DFT results

GLLB-SC gives rocksalt SrO (-3% biaxial strain in the (001) plane, other dimensions held) a theoretical bandgap energy of 6.62 eV. Experiment gives unstrained SrO (Fm-3m) a band gap of 5.7 eV. DFT (PBEsol) gives cubic CaBr2 [Fm-3m] a volume per atom of 29.2 A^3/atom. Experiment gives CaBr2 (Pnnm) a volume of 32.74 Å³/atom (diffraction). PET-OMAD-S (machine-learned potential) gives cubic ordered MgSe0.75S0.25 [Pm-3m] a shear modulus (VRH average) of 44.18 GPa, a Hill Young's modulus E_H of 108.7 GPa, an ω_max(Γ) of the simulation cell of 241.0 cm-1, a mixing energy relative to MgS and MgSe in the Fm-3m structure of 15.41 meV per atom, a Poisson's ratio ν_H in the Hill approximation of 0.230 and a longitudinal wave speed c_L in a polycrystal of 5.689 km/s. vdW-DF-cx gives MoSi2-type Ti2Pd [I4/mmm] (+1.5% biaxial strain in the (001) plane) a near-Fermi-level density of states (DOS, window half-width ≈ 0.2 eV) of 0.612 states/eV per atom and a mean carrier speed at the Fermi energy of 4.242 10⁵ m/s. DFT (PBEsol) gives hexagonal Li5Ba [P6/mmm] a min. optical phonon freq. at Γ (imag. as negative) of 66.80 cm-1, an e-ph resistivity at room temperature (I ∥ ab) of 78.09 μΩ·cm, a c-axis electron-phonon resistivity at room temperature of 30.09 μΩ·cm and an electron mean free path λ (300 K) of 3.939 nm. DFT (LDA) gives rhombohedral LiNCO [R3m] a volume per atom of 9.9 A^3/atom. DFT (PBEsol) gives trigonal Al2InPAs2 [P3m1] (remark: without LO-TO splitting) a highest phonon wavenumber at q = 0 (without LO–TO splitting) of 413 cm-1. DFT (PBEsol) predicts that rhombohedral ZnSiN2 [R3m] has an elastic Debye temperature θ_D of 666.2 K.